Calculated properties

hexagonal Zr₅Ge₃ [P6₃/mcm, No. 193], +1% isotropic strain within the (0001) plane | DFT-PBEsol | V/N 19.6 Å^3/atom
rhombohedral CdHg₃S₂Te₂ [R3m, No. 160], under uniaxial strain of +1% in the [1-100] direction | MS-PBEl | V/N 31.0 Å^3/atom
tetragonal LiPtPd₂ [P4/mmm, No. 123] | DFT-PBEsol | V/N 13.9 Å^3/atom
orthorhombic Na₂PdSe₂ [Cmc2₁, No. 36] | OFR2 | V/N 21.9 Å^3/atom
orthorhombic LiCoN [Pmn2₁, No. 31], +4.5% isotropic strain within the (010) plane | DFT-r2SCAN | V/N 9.8 Å^3/atom
tetragonal MnFeZn₂ [I4/mmm, No. 139], 3 GPa | r²SCAN+rVV10 | V/N 12.6 Å^3/atom
tetragonal CaLaCo₄Ge₄ [P4/mmm, No. 123] | DFT-r2SCAN | V/N 16.5 Å^3/atom
Hg3WN4 [I-42m] | DFT-r2SCAN | V/N 16.2 Å^3/atom
orthorhombic TiTaRe₃ [Fmm2, No. 42], -1.2% isotropic strain within the (001) plane | DFT-PBEsol | V/N 15.0 Å^3/atom
tetragonal Cu₃PTe₄ [I-42m, No. 121] | DFT-PBEsol | V/N 25.0 Å^3/atom
tetragonal GaAlSe₂ [I4/mcm, No. 140], +1.5% isotropic strain within the (001) plane | SCAN+rVV10 | V/N 23.9 Å^3/atom
CaGa2GeO6 [R-3] | MACE-MPA-0 (machine-learned potential) | V/N 12.5 Å^3/atom
V15Co [Cmmm] | DFT-r2SCAN | V/N 13.0 Å^3/atom
tetragonal Ti₂Cu₄Ni₂B [I4/mmm, No. 139] | DFT-PBEsol | V/N 11.7 Å^3/atom
tetragonal AuInGeSe₄ [I-4, No. 82] | DFT-HSE06 | V/N 26.4 Å^3/atom
rhombohedral Co₅Pd₂Ni [R3m, No. 160] | DFT-r2SCAN | V/N 11.9 Å^3/atom
AlB2-type NbB₂ | DFT-PBEsol | V/N 9.1 Å^3/atom
trigonal Li₂HfF₆ [P-31m, No. 162] | rev-vdW-DF2 | V/N 11.1 Å^3/atom [experiment: volume 11.06 Å³/atom (293 K, diffraction)]
monoclinic Ti₂V₄MoWGe₄ [Cm, No. 8] | DFT-PBEsol | V/N 14.6 Å^3/atom
tetragonal Ba₂Cu₄Sn₃Bi [P-4m2, No. 115] | PET-OMat-S (machine-learned potential) | V/N 24.6 Å^3/atom
Ca2InGaN2 [P4mm] | DFT (LDA) | V/N 16.1 Å^3/atom
scheelite-type BaMoO₄, under uniaxial strain of +1.5% in the [100] direction | DFT-r2SCAN | V/N 16.8 Å^3/atom [experiment: unstrained BaMoO4 (I41/a): volume 16.67 Å³/atom (298 K, diffraction)]
tetragonal BaSr₂CaSb₂O [I4mm, No. 107] | MACE-MPA-0 (machine-learned potential) | V/N 31.4 Å^3/atom
tetragonal Y₃ZnGa₂ [P4/mmm, No. 123] | DFT-r2SCAN | V/N 22.6 Å^3/atom